At the r2SCAN, Reuss's bound at 300 K level, Li2HF [R-3m] shows a r2SCAN Reuss-averaged bulk modulus at 300 K of 44.1 GPa. According to r2SCAN, Reuss's bound at 300 K, CuAu-type CuInS2 has a r2SCAN Reuss-averaged bulk modulus at 300 K of 71 GPa. Experiment gives CuInS2 (I-42d) a bulk modulus of 75 GPa. At the r2SCAN, Reuss's bound at 300 K level, SrHF [P-62m] shows a r2SCAN Reuss-averaged bulk modulus at 300 K of 54 GPa. According to r2SCAN, Reuss's bound at 300 K, Nd2MgPtO6 [P21/c] has a r2SCAN Reuss-averaged bulk modulus at 300 K of 162.4 GPa.